Calculated properties

HSE06 gives Ba$_3$PbZrO$_7$ (I4mm) a calculated lowest direct bandgap of 3.16 eV, a calculated band gap with SOC of 2.50 eV, a ρ$_{calc}$ of 6.98 g/cm3 and a signed distance to the hull of all other phases (positive above) of 11 meV per atom.
HSE06+D3 predicts that (NH$_4$)$_2$CdW$_6$(S$_2$)$_6$S$_2$Cl$_{12}$ (R-3) has a calculated lowest direct bandgap of 2.53 eV and a ρ$_{calc}$ of 4.06 g/cm3.
HSE06 predicts that GdLuGaAlO$_6$ (P-1) has a calculated lowest direct bandgap of 6.71 eV, a ρ$_{calc}$ of 8.25 g/cm3 and a signed distance to the hull of all other phases (positive above) of 42 meV per atom.
HSE06 predicts that CsNa$_2$CuAg$_2$Sb$_2$ (C2/m) has a calculated lowest direct bandgap of 1.00 eV and a calculated band gap with SOC of 0.83 eV.
HSE06+D3 predicts that Rb11SbTe4 (I4/m) has a calculated lowest direct bandgap of 1.42 eV, a calculated band gap with SOC of 1.27 eV, a ρ$_{calc}$ of 3.59 g/cm3 and a signed distance to the hull of all other phases (positive above) of 19 meV per atom.
HSE06 gives K$_3$SbS$_3$ (P2$_1$3) a calculated lowest direct bandgap of 3.65 eV and a calculated band gap with SOC of 3.51 eV.
HSE06 predicts that La$_2$SbN (P4/nmm) has a calculated lowest direct bandgap of 0.13 eV and a calculated band gap with SOC of 0.00 eV.
r2SCAN+rVV10 predicts that LiAgZnSnTe4 (I-4) has a calculated lowest direct bandgap of 1.07 eV.
HSE06 gives defect pyrochlore TlTaO$_3$ a calculated lowest direct bandgap of 1.98 eV, a calculated band gap with SOC of 0.93 eV, a ρ$_{calc}$ of 9.50 g/cm3 and a signed distance to the hull of all other phases (positive above) of -49 meV per atom.
r2SCAN+rVV10 gives Cs$_2$CaZnCl$_6$ (Fm-3m) a calculated lowest direct bandgap of 4.79 eV.
HSEsol gives Y$_3$BiO$_6$ (R-3) a calculated lowest direct bandgap of 3.76 eV, a calculated band gap with SOC of 3.33 eV, a ρ$_{calc}$ of 6.28 g/cm3 and a signed distance to the hull of all other phases (positive above) of 96 meV per atom.
r²SCAN gives Zn$_2$Si$_5$O$_{12}$ (P1) a calculated lowest direct bandgap of 5.08 eV.
r²SCAN gives NaPtRhO$_4$ (Pnma) a calculated lowest direct bandgap of 0.70 eV.
HSE06 gives Sb$_2$O$_5$ (C2/c) a calculated lowest direct bandgap of 2.36 eV.
HSE06 predicts that CsNb$_3$O$_6$ (R-3) has a calculated lowest direct bandgap of 0.91 eV.
HSE06 predicts that SrTaOF$_5$ (Pmmn) has a calculated lowest direct bandgap of 6.16 eV.
HSE06 predicts that Pb$_2$InTe$_2$Br (Cmcm) has a calculated lowest direct bandgap of 0.26 eV.
HSE06 predicts that CaTa$_2$F$_{12}$ (P2$_1$) has a calculated lowest direct bandgap of 8.76 eV.
HSE06 gives B1 MgTe a calculated lowest direct bandgap of 3.08 eV, a calculated band gap with SOC of 0.77 eV, a ρ$_{calc}$ of 4.83 g/cm3 and a signed distance to the hull of all other phases (positive above) of 70 meV per atom. Experiment gives MgTe (F-43m) a band gap of 3.6 eV. Experiment gives MgTe (phase not stated) a band gap of 3.49 eV. Experiment gives MgTe (wurtzite, P63mc) a density of 3.85 g/cm³.
HSE06 predicts that KBaInP$_2$ (Pbcm) has a calculated lowest direct bandgap of 1.76 eV.
HSE06 predicts that YBi2ScO8 (C2/c) has a calculated lowest direct bandgap of 2.43 eV and a calculated band gap with SOC of 2.45 eV.
HSE06 gives KBaPtBi (Ama2) a calculated lowest direct bandgap of 0.90 eV and a calculated band gap with SOC of 0.69 eV.
HSE06 gives Zn2VO4F (Pmn21) a calculated lowest direct bandgap of 5.29 eV.
r²SCAN predicts that Ta$_3$NbO$_4$(AsO$_4$)$_4$ (P2$_1$) has a calculated lowest direct bandgap of 3.84 eV.